Q: What does PET-MAD-S 1.6 (machine-learned potential) give for Ta7W (space group Cmmm, No. 65) (-2% uniaxial strain along [100])?
A: The V/N is 17.7 Å³ per atom.

Q: What does DFT-PBEsol give for ScTaNi4Ga2 (space group P-6m2, No. 187)?
A: The V/N is 13.6 Å³ per atom.

Q: What does PET-OMAD-S (machine-learned potential) give for Mg3Lu4Ga (space group P4/mmm)?
A: The V/N is 23.5 Å³ per atom.

Q: What does SevenNet-l3i5 (machine-learned potential) give for PtPd (space group Pmmn, No. 59)?
A: The V/N is 15.5 Å³ per atom.

Task: estimate the GAM result for Zr6NiGa2 (space group P-62m, No. 189).
Answer: V/N 20.2 Å³ per atom

Task: estimate the DFT-PBEsol result for Au2C3S3 (space group P-1).
Answer: V/N 17.3 Å³ per atom

Task: estimate the PET-MAD-S 1.6 (machine-learned potential) result for BaScTe2F (space group P4/mmm, No. 123).
Answer: V/N 28.6 Å³ per atom

Task: estimate the optB88-vdW result for beta-O (space group R-3m).
Answer: V/N 13.9 Å³ per atom

Task: estimate the HSEsol result for NbRuCoAl (space group Pmmm, No. 47).
Answer: V/N 13.7 Å³ per atom

Task: estimate the PET-OMat-S+D3(BJ) (machine-learned potential) result for Kr (space group Fm-3m, No. 225).
Answer: V/N 51.9 Å³ per atom

Q: What does Stillinger-Weber (force field) give for ordered Cd0.2Hg0.2Zn0.6Te (space group R3m, No. 160)?
A: The V/N is 30.4 Å³ per atom.

Q: What does CHGNet 0.3.0 (machine-learned potential) give for LaAu6Si2 (space group P4/mmm, No. 123) (+1.6% biaxial strain in the (001) plane)?
A: The V/N is 19.4 Å³ per atom.

Task: estimate the r2SCAN+rVV10 result for CrMn2Br6 (space group C2/m, No. 12).
Answer: V/N 26.6 Å³ per atom

Task: estimate the hybrid DFT (HSE06) result for Cs2KCoC6N6 (space group Fm-3m, No. 225).
Answer: V/N 24.1 Å³ per atom

Q: What does r2SCAN+rVV10 give for AgZnBi (space group Cmcm)?
A: The V/N is 22.2 Å³ per atom.

Task: estimate the DFT-PBEsol result for zinc blende BeS (space group F-43m, No. 216) (+1.5% biaxial strain in the (111) plane).
Answer: V/N 14.5 Å³ per atom

Q: What does rev-vdW-DF2 give for LuInO3 (space group Cmc21)?
A: The V/N is 13.5 Å³ per atom.

Measurements on MoAl5 (R-3c) find a volume of 15.47 Å³/atom (diffraction).
Q: What does DFT-PBEsol give for MoAl5 (space group R32, No. 155)?
A: The V/N is 15.2 Å³ per atom.

Task: estimate the r2SCANh result for MgGeZnSe3 (space group P3m1, No. 156) (at 0.5 GPa).
Answer: V/N 20.4 Å³ per atom

Experiment gives unstrained Ba3SrNb2O9 (P63/mmc) a volume of 16.33 Å³/atom (diffraction).
Task: estimate the DFT-PBEsol result for Ba3SrNb2O9 (space group P-3m1) (+1.2% uniaxial strain along [11-20]).
Answer: V/N 15.5 Å³ per atom

When S (Fddd) at ambient pressure is measured, the volume is 25.76 Å³/atom (298 K, diffraction).
Q: What does HSE06+D3 give for S (space group P3_221, No. 154) (at 1.5 GPa)?
A: The V/N is 23.1 Å³ per atom.

Task: estimate the MACE-MPA-0 (machine-learned potential) result for PdPtGe (space group P6_3mc, No. 186).
Answer: V/N 16.2 Å³ per atom

Q: What does DFT (LDA) give for SrAg3 (space group R-3m, No. 166)?
A: The V/N is 22.9 Å³ per atom.

Q: What does r2SCAN+D3(BJ) give for Cu2SnTe3 (space group Imm2, No. 44) (at 3 GPa)?
A: The V/N is 26.8 Å³ per atom.

Task: estimate the DFT-PBEsol result for TiW (space group P4_2/mmc, No. 131).
Answer: V/N 15.7 Å³ per atom

Q: What does DFT (r2SCAN) give for TiNbGe2Si2 (space group C2) (-0.8% uniaxial strain along [010])?
A: The V/N is 15.0 Å³ per atom.

Q: What does hybrid DFT (HSE06) give for CdZnSSe (space group P63mc) (+1% biaxial strain in the (10-10) plane)?
A: The V/N is 24.5 Å³ per atom.

Task: estimate the MACE-MPA-0 (machine-learned potential) result for CdSnZn2O4 (space group P2/m, No. 10).
Answer: V/N 12.6 Å³ per atom

Q: What does DFT-PBEsol give for MnPd5 (space group Amm2, No. 38) (-1.5% uniaxial strain along [100])?
A: The V/N is 14.4 Å³ per atom.

Q: What does PET-OMat-S (machine-learned potential) give for NbNi5 (space group C2/m, No. 12)?
A: The V/N is 11.9 Å³ per atom.

Q: What does DFT-PBEsol give for LaPd2Al2 (space group P4/nmm) (+0.5% biaxial strain in the (001) plane)?
A: The V/N is 19.3 Å³ per atom.

Task: estimate the PET-OMat-S (machine-learned potential) result for Ga3AlBN5 (space group R3m, No. 160).
Answer: V/N 10.4 Å³ per atom